r²SCAN gives Sn4Ge2Se3Te3 in P2/m, #10 (at 2 GPa) a cell volume per atom of 26.8 A^3/atom.

BEEF-vdW predicts that Fe4InGaN2 in P-6m2, #187 has a cell volume per atom of 11.6 A^3/atom.

PBE+U predicts that Sr2HfVO6 in P-1, #2 has a cell volume per atom of 12.9 A^3/atom.

Experiment gives unstrained V3Ge (Pm-3n) a volume of 13.69 Å³/atom (diffraction). PET-MAD-S 1.6 (machine-learned potential) gives A15 V3Ge in Pm-3n, #223 (-1.5% uniaxial strain along [110]) a cell volume per atom of 13.3 A^3/atom.

PBEsol gives YLuN2 in P-3m1, #164 (at 4 GPa) a cell volume per atom of 13.3 A^3/atom.

PET-MAD-S 1.6+D3(BJ) (machine-learned potential) gives LaFCl2 in R3m (+1.5% uniaxial strain along [1-100]) a cell volume per atom of 23.3 A^3/atom.

PET-OMAD-S (machine-learned potential) gives In3Y4BN8 in P3m1, #156 a cell volume per atom of 15.7 A^3/atom.

HSE06+D3 gives SnGeSSe3 in P2_1/m, #11 (+4.5% biaxial strain in the (100) plane) a cell volume per atom of 25.4 A^3/atom.

r2SCAN+D3(BJ) predicts that Cu2WCl6 in R3, #146 has a cell volume per atom of 21.4 A^3/atom.

r²SCAN gives K3AuSn4 in Pmmn, #59 (at 3 GPa) a cell volume per atom of 31.8 A^3/atom.

WC predicts that Zr2AuIn3 in R-3m, #166 has a cell volume per atom of 20.7 A^3/atom.

Experimentally, KTaO3 (Pm-3m) has a volume of 12.69 Å³/atom (298 K, diffraction). optB88-vdW predicts that KTaO3 in Pm-3m (started as P4mm) has a cell volume per atom of 12.9 A^3/atom.